DFT results

Compound & Space group & System & Theory & Remark & Result & measured \\
\hline
zinc germanium arsenide & Pna2$_1$ & - & r2SCAN+D3(BJ) & doubtful & one-third of the trace of the high-frequency dielectric tensor 12.43; isotropically averaged refractive index n(λ → ∞) 3.525 & ZnGeAs2 (I-42d): refractive index 3.5 (experimental value quoted from a compilation) \\
Sc$_4$S$_3$O$_5$ & Cm & - & GGA-PBEsol & - & one-third of the trace of the high-frequency dielectric tensor 5.485; isotropically averaged refractive index n(λ → ∞) 2.342 & - \\
SrSnO3 & R-3c & - & GGA-PBEsol & - & one-third of the trace of the high-frequency dielectric tensor 4.463; isotropically averaged refractive index n(λ → ∞) 2.113 & - \\
Ta$_2$La$_4$Na$_2$S$_{11}$O & P1 & - & GGA-PBEsol & - & one-third of the trace of the high-frequency dielectric tensor 8.244; isotropically averaged refractive index n(λ → ∞) 2.871 & - \\
Cs$_5$HF$_4$ & C2/m & - & GGA-PBEsol & - & one-third of the trace of the high-frequency dielectric tensor 2.579; isotropically averaged refractive index n(λ → ∞) 1.606 & - \\
BeZn₃SeTeS₂ & Pmm2 & - & GGA-PBEsol & doubtful & one-third of the trace of the high-frequency dielectric tensor 7.054; isotropically averaged refractive index n(λ → ∞) 2.656 & - \\
AlGaHgTe$_3$Se & P1 & - & r²SCAN & - & one-third of the trace of the high-frequency dielectric tensor 8.402; isotropically averaged refractive index n(λ → ∞) 2.898 & - \\
HgMg$_2$STe$_2$ & Imm2 & - & GGA-PBEsol & doubtful & one-third of the trace of the high-frequency dielectric tensor 7.146; isotropically averaged refractive index n(λ → ∞) 2.673 & - \\
magnesium mercury zinc sulfide (MgHgZnS$_3$) & Pmm2 & - & GGA-PBEsol & doubtful & one-third of the trace of the high-frequency dielectric tensor 6.430; average lattice thermal conductivity at 300 K 2.884 W/(m·K); direction-averaged lattice contribution to the thermal conductivity at 300 K with every element isotopically pure 2.962 W/(m·K); isotropically averaged refractive index n(λ → ∞) 2.536 & - \\
AgGeNO & Pmc2$_1$ & - & r²SCAN & - & one-third of the trace of the high-frequency dielectric tensor 5.029; isotropically averaged refractive index n(λ → ∞) 2.243 & - \\
magnesium calcium oxide (MgCaO$_2$) & R$\bar{3}$m & -2.4% (0001) biaxial strain & EV93 & - & one-third of the trace of the high-frequency dielectric tensor 3.483; isotropically averaged refractive index n(λ → ∞) 1.866; birefringence Δn (n$_e$ − n$_o$) 0.018 & - \\
Ca$_6$Se$_3$Te$_2$S & C2/m & - & GGA-PBEsol & - & one-third of the trace of the high-frequency dielectric tensor 6.136; isotropically averaged refractive index n(λ → ∞) 2.477 & - \\